DFT results

Calculations on ordered GaP0.5As0.5 (P3m1) with DFT-PBEsol yield a shear modulus (Hill average) of 47.24 GPa, a Young's modulus (Hill average) of 117.5 GPa, an elastic constant C11 of 145.5 GPa, an elastic constant C12 of 48.48 GPa and an elastic constant C13 of 32.10 GPa.
With PET-MAD-S 1.6 (machine-learned potential), we obtain for Sc4Cu3Au intermetallic (Im-3m) a shear modulus (Hill average) of 40.95 GPa, a Young's modulus (Hill average) of 106.0 GPa, a highest zone-centre vibration of the computed cell of 242.7 cm⁻¹, a Poisson's ratio (Hill average) of 0.295, a longitudinal speed of sound in a polycrystal of 4.609 km/s and a transverse speed of sound in a polycrystal of 2.486 km/s.
With PET-OMAD-S (machine-learned potential), we obtain for ordered Hf0.75Zr0.25N (P-6m2) a shear modulus (Hill average) of 150.6 GPa, a Young's modulus (Hill average) of 374.1 GPa, an elastic constant C11 of 454.7 GPa, an elastic constant C12 of 153.8 GPa, an elastic constant C13 of 121.9 GPa and an elastic constant C33 of 468.3 GPa.
With PET-OMAD-S (machine-learned potential), we obtain for cubic VFeSb a shear modulus (Hill average) of 43.75 GPa, a Young's modulus (Hill average) of 120.2 GPa, an elastic constant C11 of 270.7 GPa, an elastic constant C12 of 103.5 GPa, an elastic constant C44 of 27.48 GPa and a highest zone-centre vibration of the computed cell of 305.6 cm⁻¹.
Calculations on rock-salt SrSe with DFT (LDA) yield a shear modulus (Hill average) of 31.50 GPa, a Young's modulus (Hill average) of 78.13 GPa, an elastic constant C11 of 119.8 GPa, an elastic constant C12 of 15.23 GPa and an elastic constant C44 of 22.15 GPa.
With EAM (force field), we obtain for TiCuAl2 intermetallic (P-6m2) a shear modulus (Hill average) of 28.26 GPa, a Young's modulus (Hill average) of 76.37 GPa, an elastic constant C11 of 144.7 GPa, an elastic constant C12 of 81.59 GPa, an elastic constant C13 of 53.65 GPa and an elastic constant C33 of 115.6 GPa.
With PET-OMAD-S (machine-learned potential), we obtain for SiS2 (P3221) a shear modulus (Hill average) of 19.12 GPa, a Young's modulus (Hill average) of 48.57 GPa, an elastic constant C11 of 50.88 GPa, an elastic constant C12 of 25.29 GPa, an elastic constant C13 of 15.96 GPa and an elastic constant C33 of 112.3 GPa.
In experiments on InAs (F-43m), the shear modulus is 28 GPa, the Young's modulus is 74 GPa, the C11 is 83.29 GPa (zinc blende, 300 K), the C12 is 45.3 GPa (single crystal, 300 K), the C44 is 39.59 GPa (zinc blende, 300 K) and the Poisson's ratio is 0.28 (polycrystal). Calculations on zinc-blende InAs with PET-OMAD-S (machine-learned potential) yield a shear modulus (Hill average) of 26.29 GPa, a Young's modulus (Hill average) of 67.90 GPa, an elastic constant C11 of 76.65 GPa, an elastic constant C12 of 42.99 GPa, an elastic constant C44 of 35.46 GPa and a Poisson's ratio (Hill average) of 0.291.
Experimentally, unstrained C (P63/mmc) has a C11 of 1109 GPa (single crystal, 300 K). Experimentally, unstrained C (graphite, P63/mmc) has a shear modulus of 9.7 GPa (polycrystal, 298 K, isotropic graphite, extrapolated to zero porosity), a Young's modulus of 1000 GPa (single crystal, whisker, tensile along whisker axis), a C12 of 180 GPa (single crystal, 293 K), a C13 of 15 GPa (velocity of sound) and a C33 of 36.5 GPa (single crystal, 293 K). Calculations on graphite (C) (P63/mmc) (+1% biaxial strain in the (0001) plane) with rev-vdW-DF2 yield a shear modulus (Hill average) of 120.4 GPa, a Young's modulus (Hill average) of 283.4 GPa, an elastic constant C11 of 998.4 GPa, an elastic constant C12 of 147.3 GPa, an elastic constant C13 of -9.91 GPa and an elastic constant C33 of 41.94 GPa.
With DFT-PBEsol, we obtain for ordered Ba0.25Sr0.75Te (Pm-3m) a shear modulus (Hill average) of 20.46 GPa, a Young's modulus (Hill average) of 51.27 GPa, a highest zone-centre vibration of the computed cell of 128.6 cm⁻¹, an energy of mixing from BaTe and SrTe in the Fm-3m structure of 16.55 meV/atom, a Poisson's ratio (Hill average) of 0.253 and a longitudinal speed of sound in a polycrystal of 3.516 km/s.
Experimentally, BP (F-43m) at ambient pressure has a shear modulus of 136 GPa and a Young's modulus of 362 GPa (polycrystal, nanoindentation). Calculations on wurtzite BP (under 4 GPa) with DFT-PBEsol yield a shear modulus (Hill average) of 168.5 GPa, a Young's modulus (Hill average) of 387.8 GPa, an elastic constant C11 of 436.0 GPa, an elastic constant C12 of 74.97 GPa and an elastic constant C13 of 37.36 GPa.
In experiments on Ti2CN (alloy, Fm-3m), the Young's modulus is 430 GPa (sound velocity) and the Poisson's ratio is 0.17 (sound velocity). Calculations on Ti2CN (P4/mmm) with PET-OMAD-S (machine-learned potential) yield a shear modulus (Hill average) of 177.1 GPa, a Young's modulus (Hill average) of 432.7 GPa, a highest zone-centre vibration of the computed cell of 635.4 cm⁻¹, an energy of mixing from TiC and TiN in the Fm-3m structure of -48.22 meV/atom, a Poisson's ratio (Hill average) of 0.222 and a longitudinal speed of sound in a polycrystal of 9.673 km/s.
Calculations on the strontium magnesium oxide SrMgO2 (P4/mmm) with SevenNet-l3i5+D3(BJ) (machine-learned potential) yield a shear modulus (Hill average) of 67.05 GPa, a Young's modulus (Hill average) of 167.3 GPa, a Poisson's ratio (Hill average) of 0.247, a longitudinal speed of sound in a polycrystal of 6.810 km/s, a transverse speed of sound in a polycrystal of 3.946 km/s and an elastic Debye temperature of 542.6 K.
Experimentally, unstrained Be2C (Fm-3m) has a Young's modulus of 310 GPa (fiber or wire) and a Poisson's ratio of 0.1. Calculations on Be2C (Fm-3m) (-0.8% biaxial strain in the (001) plane) with DFT-PBEsol yield a shear modulus (Hill average) of 247.1 GPa, a Young's modulus (Hill average) of 538.5 GPa, an energy relative to the unstrained cell of 2.045 meV/atom, a mean in-plane stress, positive in tension of -4.970 GPa and a Poisson's ratio (Hill average) of 0.090.
Calculations on IrRhAl2 intermetallic (P4/mmm) with DFT-PBE yield a shear modulus (Hill average) of 95.87 GPa, a Young's modulus (Hill average) of 250.1 GPa, a highest zone-centre vibration of the computed cell of 335.7 cm⁻¹, a Poisson's ratio (Hill average) of 0.304, a longitudinal speed of sound in a polycrystal of 5.663 km/s and a transverse speed of sound in a polycrystal of 3.002 km/s.
Calculations on the indium gallium aluminum nitride InGaAlN3 (P3m1) with PET-MAD-S 1.6+D3(BJ) (machine-learned potential) yield a shear modulus (Hill average) of 87.73 GPa, a Young's modulus (Hill average) of 226.3 GPa, an elastic constant C11 of 319.7 GPa, an elastic constant C12 of 111.9 GPa, an elastic constant C13 of 91.61 GPa and an elastic constant C33 of 390.0 GPa.
With PET-OMAD-S (machine-learned potential), we obtain for the zirconium tantalum carbide Zr3TaC4 (Pm-3m) a shear modulus (Hill average) of 159.4 GPa, a Young's modulus (Hill average) of 390.2 GPa, a highest zone-centre vibration of the computed cell of 578.7 cm⁻¹, an energy of mixing from ZrC and TaC in the Fm-3m structure of -37.04 meV/atom, a Poisson's ratio (Hill average) of 0.224 and a longitudinal speed of sound in a polycrystal of 7.230 km/s.
With DFT-PBEsol, we obtain for Sc2AlN3 (I4/mmm) a shear modulus (Hill average) of 167.0 GPa, a Young's modulus (Hill average) of 399.1 GPa, an elastic constant C11 of 448.6 GPa, an elastic constant C12 of 67.98 GPa and an elastic constant C13 of 130.1 GPa.
Calculations on TiCu2Al (Fm-3m) (at 4 GPa) with PET-OMAD-S (machine-learned potential) yield a shear modulus (Hill average) of 55.36 GPa, a Young's modulus (Hill average) of 147.8 GPa, an elastic constant C11 of 177.7 GPa, an elastic constant C12 of 135.5 GPa, an elastic constant C44 of 103.3 GPa and a Poisson's ratio (Hill average) of 0.335.
With DFT-PBEsol, we obtain for CuPt-ordered In0.5Al0.5P (R3m) a shear modulus (Hill average) of 38.00 GPa, a Young's modulus (Hill average) of 97.67 GPa, an elastic constant C11 of 133.7 GPa, an elastic constant C12 of 50.45 GPa and an elastic constant C13 of 42.44 GPa.
With PET-OMAD-S (machine-learned potential), we obtain for chalcopyrite Ga0.5Al0.5N a shear modulus (Hill average) of 106.7 GPa, a Young's modulus (Hill average) of 269.1 GPa, an elastic constant C11 of 271.4 GPa, an elastic constant C12 of 145.4 GPa, an elastic constant C13 of 145.4 GPa and an elastic constant C33 of 275.0 GPa.
With DFT-PBEsol, we obtain for ZnSiN2 (R3m) ((11-20)-plane biaxial strain: +1.5%) a shear modulus (Hill average) of 92.04 GPa, a Young's modulus (Hill average) of 233.0 GPa, an energy relative to the unstrained cell of 4.835 meV/atom, a mean in-plane stress, positive in tension of 5.423 GPa and a Poisson's ratio (Hill average) of 0.266.
Calculations on MgGeN2 (R-3m) with PET-MAD-S 1.6+D3(BJ) (machine-learned potential) yield a shear modulus (Hill average) of 163.7 GPa, a Young's modulus (Hill average) of 392.1 GPa, an elastic constant C11 of 489.0 GPa, an elastic constant C12 of 145.3 GPa, an elastic constant C13 of 46.88 GPa and an elastic constant C33 of 493.9 GPa.
With PET-OMAD-S (machine-learned potential), we obtain for B2AlP2Sb (I-4m2) a shear modulus (Hill average) of 65.63 GPa, a Young's modulus (Hill average) of 163.5 GPa, an elastic constant C11 of 197.5 GPa, an elastic constant C12 of 36.98 GPa, an elastic constant C13 of 74.83 GPa and an elastic constant C33 of 200.4 GPa.